Calculated properties

We ran GGA-PBEsol on CuAg2AsSe4 (space group I-4, No. 82) (remark: without LO-TO splitting) and found that its top zone-centre optical mode is 235 cm⁻¹.
We ran PET-OMat-S (machine-learned potential) on SnGeSiN4 (space group Imma, No. 74) (remark: without LO-TO splitting) and found that its top zone-centre optical mode is 784 cm⁻¹.
When CuCaTeF (space group P4/nmm, No. 129) (biaxially strained by +0.75% in the (001) plane) is calculated with r2SCAN meta-GGA (remark: without LO-TO splitting), the top zone-centre optical mode is 283 cm⁻¹.
When Fe2CoPtNi2 (space group P4mm) (-2.4% biaxial strain in the (110) plane, other dimensions held) is calculated with GGA-PBEsol (remark: without LO-TO splitting), the top zone-centre optical mode is 317 cm⁻¹.
Measurements on unstrained La2CuO4 (Cmce) find a highest zone-centre phonon of 684 cm⁻¹ (10 K, infrared reflectance with Kramers-Kronig analysis). When T′-La2CuO4 (space group I4/mmm) (-2.25% biaxial strain in the (100) plane) is calculated with HISS (remark: without LO-TO splitting), the top zone-centre optical mode is 534 cm⁻¹.
Experimentally, unstrained NiS2 (Pa-3) has a highest zone-centre phonon of 490 cm⁻¹ (Raman). When nickel disulfide (NiS2) (space group Pnnm, No. 58) (at the lattice parameters of NiSe2) is calculated with r2SCAN meta-GGA (remark: without LO-TO splitting), the top zone-centre optical mode is 373 cm⁻¹.
We ran rVV10 on Hf4S3Se3Te2 (space group P3m1) (remark: without LO-TO splitting) and found that its top zone-centre optical mode is 285 cm⁻¹.
When Co5W (space group P-62m, No. 189) (at the lattice parameters of CuCo5) is calculated with GGA-PBEsol (remark: without LO-TO splitting), the top zone-centre optical mode is 317 cm⁻¹.
When WLiRbO4 (space group I-4, No. 82) is calculated with HSE06 hybrid DFT (remark: without LO-TO splitting), the top zone-centre optical mode is 986 cm⁻¹.
We ran MACE-MPA-0 (machine-learned potential) on Zn3Cd2Te5 (space group I-4m2, No. 119) (at the lattice parameters of Mg2Zn3Te5) (remark: without LO-TO splitting) and found that its top zone-centre optical mode is 182 cm⁻¹.
We ran GGA-PBEsol on Zn2CsBO3Cl2 (space group R32, No. 155) (remark: without LO-TO splitting) and found that its top zone-centre optical mode is 1244 cm⁻¹.
We ran HSE06 hybrid DFT on Mg2Si2PSb3 (space group C2) (remark: without LO-TO splitting) and found that its top zone-centre optical mode is 445 cm⁻¹.
When WV4 (space group R-3m, No. 166) (12 GPa) is calculated with HSE06 hybrid DFT (remark: without LO-TO splitting), the top zone-centre optical mode is 283 cm⁻¹.
We ran GGA-PBEsol on Sn3AgBa (space group I4mm, No. 107) (remark: without LO-TO splitting) and found that its top zone-centre optical mode is 167 cm⁻¹.
When PtCoY2B (space group P4/mmm, No. 123) is calculated with r2SCAN meta-GGA (remark: without LO-TO splitting), the top zone-centre optical mode is 758 cm⁻¹.
When scandium disilicide (ScSi2) (space group Cmcm, No. 63) is calculated with HSE06 hybrid DFT (remark: without LO-TO splitting), the top zone-centre optical mode is 451 cm⁻¹.
Experimentally, GaN (P63mc) has a highest zone-centre phonon of 692 cm⁻¹ (300 K, inelastic x-ray scattering). We ran Stillinger-Weber (force field) on wurtzite gallium nitride (space group P6_3mc, No. 186) (remark: without LO-TO splitting) and found that its top zone-centre optical mode is 867 cm⁻¹.
We ran r2SCAN meta-GGA on GaRhRuZr (space group F-43m, No. 216) (remark: without LO-TO splitting) and found that its top zone-centre optical mode is 217 cm⁻¹.
We ran r2SCAN meta-GGA on Zn2CdMgTe4 (space group Amm2, No. 38) (remark: without LO-TO splitting) and found that its top zone-centre optical mode is 269 cm⁻¹.
We ran r2SCAN meta-GGA on Zn2CdSeTeS (space group Cm, No. 8) (remark: without LO-TO splitting) and found that its top zone-centre optical mode is 299 cm⁻¹.
When double perovskite strontium aluminum tantalate is calculated with DFT-LDA (remark: without LO-TO splitting), the top zone-centre optical mode is 881 cm⁻¹.
We ran r2SCAN meta-GGA on In2Zn5S8 (space group I-4m2, No. 119) (remark: without LO-TO splitting) and found that its top zone-centre optical mode is 345 cm⁻¹.
When Au2RbCsO4 (space group Amm2, No. 38) (3 GPa) is calculated with optPBE-vdW (remark: doubtful: it relaxed to a cell whose proportions differ from the given one's by over 8%; without LO-TO splitting), the top zone-centre optical mode is 582 cm⁻¹.
When ZrLi4S4 (space group I-42m, No. 121) is calculated with PET-OMAD-S+D3(BJ) (machine-learned potential) (remark: without LO-TO splitting), the top zone-centre optical mode is 474 cm⁻¹.